Calculated properties

cubic Cu₄DyMg in No. 216
functional: r2SCAN meta-GGA
bulk modulus K: 105 GPa

tetragonal Al₅KN₄O₂ in No. 119
functional: r2SCAN+rVV10
bulk modulus K: 147 GPa

rhombohedral HfMo₆S₈ in No. 148
functional: r2SCAN meta-GGA
bulk modulus K: 116 GPa

TlSe-type InS₂Tl
functional: r2SCAN+rVV10
bulk modulus K: 35 GPa

orthorhombic Ca₃HfZn₁₀ in No. 71
functional: r2SCAN meta-GGA
bulk modulus K: 63 GPa

tetragonal Al₄B₂₄BaGe₂W₂₄ in No. 111
functional: r2SCAN meta-GGA
bulk modulus K: 193 GPa

V3Re2Os2Al in I4/mmm
functional: r2SCAN meta-GGA
bulk modulus K: 292 GPa

monoclinic OsP₄Si₂ in No. 9
functional: r2SCAN meta-GGA
bulk modulus K: 153 GPa

triclinic LiO₂₃ScZr₁₁ in No. 1
functional: r2SCAN meta-GGA
bulk modulus K: 186 GPa

triclinic Fe₉Na₇O₁₈ in No. 2
functional: r2SCAN+U+rVV10
bulk modulus K: 93 GPa

monoclinic Ba₃N₂O₁₂Si₆ in No. 8
functional: r2SCAN meta-GGA
bulk modulus K: 90 GPa

rhombohedral Cl₂N₂Ti₃ in No. 166
functional: r2SCAN meta-GGA
bulk modulus K: 53 GPa

Ru14B9 in P-6
functional: r2SCAN meta-GGA
bulk modulus K: 318 GPa

Zn3Ga4Al3Ge3N13 in P63
functional: r2SCAN meta-GGA
bulk modulus K: 191 GPa

tetragonal SSb₂Sc₂SrZr₂ in No. 139
functional: r2SCAN meta-GGA
bulk modulus K: 77 GPa

rhombohedral In₂MgN₂ in No. 166
functional: r2SCAN meta-GGA
bulk modulus K: 115 GPa

monoclinic Au₇Pd₃ in No. 12
functional: r2SCAN meta-GGA
bulk modulus K: 164 GPa

monoclinic Ge₃O₉Rh₂ in No. 15
functional: r2SCAN meta-GGA
bulk modulus K: 226 GPa

monoclinic Ge₇Hf₆Se₇ in No. 13
functional: r2SCAN+rVV10
bulk modulus K: 107 GPa

LiCdAl3P4 in P-43m
functional: r2SCAN meta-GGA
bulk modulus K: 78 GPa

triclinic Bi₃Pt₄Sb₅ in No. 1
functional: r2SCAN meta-GGA
bulk modulus K: 106 GPa

monoclinic Ba₃SeSi₃Sn in No. 9
functional: r2SCAN+rVV10
bulk modulus K: 36 GPa

Rh2O3(II)-type In₂O₃
functional: r2SCAN+rVV10
bulk modulus K: 188 GPa
expt.: In2O3 (Ia-3): bulk modulus 184 GPa (powder, synchrotron XRD in diamond anvil cell at room temperature)

Zn7Ge(SH)12F4 in C2
functional: r2SCAN meta-GGA
bulk modulus K: 11 GPa